DFT results

Within r2SCAN, Mg₂SbH in P4/nmm is found to have a V/N of 17.8 Å³/atom. half-Heusler ScPtSb (-3% equibiaxial strain in (110)) was studied in r2SCAN, where its V/N equals 20.6 Å³/atom. Within PBEsol, KLi₂P in R-3m is found to have a formation energy of -0.54 eV atom⁻¹. When unstrained AgGaTe2 (chalcopyrite, I-42d) is measured, the band gap is 1.32 eV (300 K). AgGaTe₂ (silver gallium telluride) in R3m (cell parameters taken from AgInTe₂) was studied in HSE06, where its calculated bandgap equals 0.00 eV. In experiments on HfS3 (P21/m), a = 5.114, b = 3.608, c = 8.974 Å (monoclinic ZrSe3-type, powder XRD, on the paper's own axes) and the density is 5.7 g/cm³. Within HSE06+D3, HfS3 in P21/m is found to have a length of lattice vector a of 5.079 Å, a length of lattice vector b of 3.577 Å, a c of 9.121 Å, a ρ of 5.545 g cm⁻³, a mean NN distance of 2.313 Å and an interaxial angle β in the conventional cell of 96.86 degrees. Ga2NAs in P3m1 (+1% biaxial strain in the (0001) plane, other dimensions held) was studied in r2SCAN, where its intrinsic resistivity at 300 K equals 50.1 μΩ cm. RhCu₂ in P-3m1 was studied in r2SCAN, where its V/N equals 12.4 Å³/atom. Ti₂Mo₂GeSi in P4mm was studied in MACE-MPA-0 (machine-learned potential) (remark: doubtful: the cell is unstable against strain in DFT), where its Hill shear modulus equals 50.24 GPa, its E_Hill equals 139.4 GPa, its single-crystal elastic constant C11 equals 254.7 GPa, its single-crystal elastic constant C12 equals 248.9 GPa, its single-crystal elastic constant C13 equals 118.7 GPa and its single-crystal elastic constant C33 equals 384.3 GPa. In₃Ga₃AlP₇ in R3m was studied in SevenNet-l3i5 (machine-learned potential), where its K_0 equals 61 GPa. Within PBEsol, AlSc2In2N5 in Imm2 is found to have a calculated lowest direct bandgap of 1.480 eV. Within vdW-DF-cx, TaAuAl in P-62m is found to have a mean density of states in a window of roughly ±0.2 eV centred on E_F of 0.666 states/eV per atom. Measurements on unstrained GaSe (R3m) find a band gap of 2.1 eV (Photoluminescence). γ-gallium selenide in R3m (uniaxial [1-100] strain of +1.6%) was studied in GLLB-SC, where its calculated bandgap equals 1.66 eV.